DFT results

crystal; space group; case; method; remark; mean atomic volume [Å³/atom]; observed
ScAl4Sb4P; I-4; -; r2SCAN; -; 29; -
FePt2Sb; I4/mmm; -; SevenNet-l3i5 (machine-learned potential); -; 16; -
Mg4Au4Cd3Ga; P-43m; -; r2SCAN; -; 22; -
Re3Ga; Fm-3m; -; r2SCAN; -; 15; -
Pb4Cd2Se5Te; P-3m1; -0.75% biaxial strain in the (0001) plane; r2SCAN+SOC; -; 28; -
VPd2Al; Fm-3m; -; SevenNet-0 (machine-learned potential); not the ground state; 15; -
Mo6As5P; P-62m; -; PET-OMat-S (machine-learned potential); -; 16; -
Nb5Hf; C2/m; uniaxially strained by -1% along [100]; r2SCAN; -; 19; -
chalcopyrite magnesium silicon diphosphide; I-42d; -; r2SCAN; -; 21; volume 20.65 Å³/atom (diffraction)
Zr3CuZn2; P4/mmm; -; r2SCAN; -; 18; -
YPt2Ag; I4/mmm; -; BEEF-vdW; -; 19; -
Mg3AlGaSe6; R3m; uniaxially strained by +1.5% along [1-100]; PET-OMAD-S+D3(BJ) (machine-learned potential); -; 23; -